According to WC, NaCl-type InP has a volume of 20.5 Å³/atom. When InP (F-43m) is measured, the volume is 25.27 Å³/atom (diffraction). At the HSE06 level, Ba₅SrLa₂Zn₈ (space group I4/mmm, tetragonal) shows a volume of 32.1 Å³/atom. At the r2SCAN+D4 level, C₆H₂B₂Cl₂O₄ (space group P-1, triclinic) (at 2 GPa) shows a volume of 11.4 Å³/atom. Experiment gives C6H2B2Cl2O4 (P-1) at ambient pressure a volume of 13.04 Å³/atom (100 K, diffraction). According to r2SCAN, LuS₂ (space group P2₁/c, monoclinic) has a volume of 19.1 Å³/atom. At the PBEsol level, In₅Ga₂P₅As₂ (space group Imm2, orthorhombic) shows a volume of 24.6 Å³/atom. According to rev-vdW-DF2, Ta2Te9 (space group C2/c) has a volume of 31.8 Å³/atom. According to PBEsol, Ta₄CoNi (space group F222, orthorhombic) has a volume of 15.1 Å³/atom. According to r2SCAN, Hf₂MoSiC₄ (space group P3m1, trigonal) (P3m1 order with 20% unlike pairs) has a volume of 13.7 Å³/atom. According to r2SCAN, Na₃Ag₃Sb₂ (space group R-3m, rhombohedral) has a volume of 25.8 Å³/atom. At the LDA level, ZrRuMnAl (space group F-43m, cubic) (+1.6% uniaxial strain along [001]) shows a volume of 14.4 Å³/atom. According to OFR2, BaRhO₃ (space group P6₃/mmc, hexagonal) has a volume of 14.0 Å³/atom. At the r2SCAN level, Na₂InBiI₆ (space group R3, rhombohedral) shows a volume of 41.9 Å³/atom. According to PBEsol, Hf₃Cr₂C₂N₃ (space group R3m, rhombohedral) has a volume of 10.4 Å³/atom. According to PET-OMat-S (machine-learned potential), Sc2PBi (space group P63/mmc) has a volume of 22.5 Å³/atom. At the PBEsol level, NiSi₂ (space group C2/m, monoclinic) shows a volume of 12.9 Å³/atom. As measured, NiSi2 (Fm-3m) has a volume of 13.17 Å³/atom (diffraction). According to PBEsol, CdHgZn2S4 (space group Ama2) has a volume of 22.0 Å³/atom. According to r2SCAN, MnAl (space group P4/mmm) (+3% uniaxial strain along [110]) has a volume of 13.6 Å³/atom. According to r2SCAN, WNb₄ (space group C2/m, monoclinic) has a volume of 17.5 Å³/atom. According to PBEsol, monoclinic Ga₂S₃ (+3.6% biaxial strain in the (001) plane) has a volume of 22.9 Å³/atom. Experimentally, unstrained Ga2S3 (Cc) has a volume of 21.34 Å³/atom (294 K, diffraction). According to r2SCAN, Hf₆ZrTiAs₂ (space group P4/mmm, tetragonal) has a volume of 24.0 Å³/atom. At the PET-MAD-S 1.6 (machine-learned potential) level, YZnPb (space group P63/mmc) (-2.25% biaxial strain in the (11-20) plane) shows a volume of 23.2 Å³/atom. At the r2SCAN level, Mg₂NiGaO₆ (space group R3, rhombohedral) (+0.5% biaxial strain in the (0001) plane) shows a volume of 9.6 Å³/atom. At the rev-vdW-DF2 level, InGa₃Tl₄Se₈ (space group P3m1, trigonal) (-0.5% biaxial strain in the (0001) plane) shows a volume of 28.4 Å³/atom. According to PET-OMat-S (machine-learned potential), Rb₂SCl₄Br₂ (space group I4/mmm, tetragonal) has a volume of 31.2 Å³/atom.